Simulation summary

AlMo2Rh (Cmmm, no. 65) by r²SCAN → Drude plasma energy (mean over directions) 5.889 eV, resistivity times mean free path, ρλ (mean over directions) 8.703 10⁻¹⁶ Ω m²
AgCuFr2O4 (Amm2, no. 38) by HISS → volume 24.0 Å³/atom
NiPdTe4 (P2/m, no. 10) by rVV10 → theoretical band gap 0.00 eV
CuLaSi (P63/mmc, no. 194), [11-20] axis strained uniaxially by -3% by r²SCAN → volume 21.3 Å³/atom; vs experimental value: unstrained CuLaSi (P63/mmc): volume = 21.41 Å³/atom (diffraction)
1T-HfS2 (P-3m1) by r²SCAN+D3(BJ) → mean lattice thermal conductivity at 300 K 13.92 W/(m K), lattice thermal conductivity across the c axis at 300 K 19.39 W/(m K), mean lattice thermal conductivity at 300 K with a single isotope of each element 14.03 W/(m K)
AsBr5CsRb (Imm2, no. 44) by BLYP → mean electronic relative permittivity 3.002, long-wavelength refractive index (mean over directions) 1.733
CdZn3S4 (P-43m) by DD-r²SCANH → theoretical smallest direct gap 3.483 eV; vs experimental value: Cd0.25Zn0.75S (alloy, P63mc): band gap = 3.2 eV (film, optical absorption)
BKS4Si (I-4, no. 82) by GGA-PBEsol (remark: without LO-TO splitting) → top optical phonon 598 cm-1
SrAu2GeS2Se2 (C2), on the lattice of SrAg2GeS2Se2 by r²SCAN (remark: without LO-TO splitting) → top optical phonon 371 cm-1
Al3Ba2Ge (P-6m2, no. 187) by GGA-PBEsol (remark: without LO-TO splitting) → top optical phonon 345 cm-1
scandium monosulfide (P63/mmc, no. 194) by PET-OMAD-S (machine-learned potential) → volume 17.4 Å³/atom; vs experimental value: ScS (Fm-3m): volume = 17.23 Å³/atom (diffraction)
ordered Mg0.5Cd0.5O (R-3m, no. 166) by GGA-PBEsol → theoretical band gap 1.35 eV
zinc blende copper(I) bromide by GFN1-xTB (tight binding) → volume 24.5 Å³/atom; vs experimental value: volume = 23.03 Å³/atom (diffraction)
low cristobalite (silica), +3% strain along the [001] axis, no transverse cell relaxation by GGA-PBEsol → energy relative to the unstrained cell 1.849 meV/atom, uniaxial stress, positive in tension 1.341 GPa
Cd4SSeTe2 (Amm2, no. 38) by HSE → mean electron mass 0.12 m_e
D019 MoRh3 (P63/mmc, no. 194) by rSCAN (remark: doubtful: it includes the strain energy of another functional's geometry) → energy of formation -0.26 eV/atom
ordered AlAs0.6Sb0.4 (Imm2, no. 44) by SCAN → mean electron mass 0.33 m_e
Mg2SSe4Zn3 (R3m, no. 160), biaxial ε_∥ = -1.6%, (10-10) plane by r²SCAN+D3(BJ) → volume 22.6 Å³/atom
CNV4 (C2/m, no. 12), constrained to the Ta4CN lattice by PBEsol+DMFT → largest lasting moment of a d shell in the paramagnet 0.324 μB, largest instantaneous moment of a d shell 1.936 μB, mass enhancement of the quasiparticles 1.448
Cl6CsIn2Y (R3, no. 146) by HISS → volume 36.9 Å³/atom
zinc telluride (P6422, no. 181) by r²SCAN → lattice constant a 4.296 Å, lattice constant c 9.716 Å, density 6.190 g/cm³, mean distance to the nearest neighbour 2.690 Å, shortest distance from Zn to its first shell of neighbours 2.690 Å, longest distance from Zn to its first shell of neighbours 2.690 Å; vs experimental value: ZnTe (sphalerite, F-43m): density = 5.68 g/cm³
Al2BP2As (P3m1) by WC → theoretical band gap 1.00 eV
BaMgO6SrW (F-43m, no. 216), P = 2.5 GPa by GGA-PBEsol → lowest optical phonon at the zone centre (negative if imaginary) -64.93 cm⁻¹
CoCuInNi (Pmmm, no. 47) by HSE → theoretical band gap 0.00 eV